Gd$_2$Co$_2$In (#65) by r2SCAN → elongation of the equilibrium crystal shape 1.04, Wulff shape flatness 1.14, Wulff area fraction of the main facet family 29 %, mean surface energy of the equilibrium morphology 1.212 J m-2, formation energy at a particle size of 5 nm -0.094 eV per atom, sphericity of the Wulff shape 0.95
TaBSe (#166) by r2SCAN+rVV10 → shear modulus of elasticity 53 GPa, E-modulus 130 GPa
ZnAl$_2$S$_4$ (#227) by DD-r2SCANH with spin-orbit coupling → calculated bandgap 3.9 eV [expt.: band gap 3.5 eV (single crystal, 300 K, optical absorption edge)]
Bi$_2$NiO$_6$ (#136) by HSEsol → largest atomic magnetic moment 1.70 μ_B, saturation magnetic polarisation J$_s$ 0.00 T, FM stabilisation energy against the most favourable competing order -10 meV per magnetic atom
Al5Se8 (F-43m), (100) surface by r2SCAN → E$_{vac}$ − E$_F$ 5.9 eV
Ag$_2$CdGeS$_4$ (#31) by HSE06 with spin-orbit coupling where it matters, at 300 K → HSE06 hole DOS mass 1.12 m_e
CaMg$_{15}$Cd$_8$Te$_8$Se$_{16}$ (010) surface (#1) by r2SCAN → surface energy per unit area 0.3 J m-2
Ba7In3O2 (Cmmm) by r2SCAN → shear modulus of elasticity 17 GPa, E-modulus 45 GPa
CsCuSe$_4$ (#19) by HSE06 → calculated bandgap 1.9 eV
InAsSe (Pnma) by r2SCAN+rVV10 → E$_{exf}$ per unit area 21.8 meV Å⁻², exfoliation energy excluding the vdW contribution 7.37 meV Å⁻²
Ga$_{36}$SbN$_{35}$ (#156) by r2SCANh → E$_{form}$ -0.6 eV per atom
ScGaO$_3$ (#12) by PBE0 → calculated direct band gap 6.06 eV, mass per unit volume 4.59 g/cm^3, energy relative to the most stable decomposition products -10 meV per atom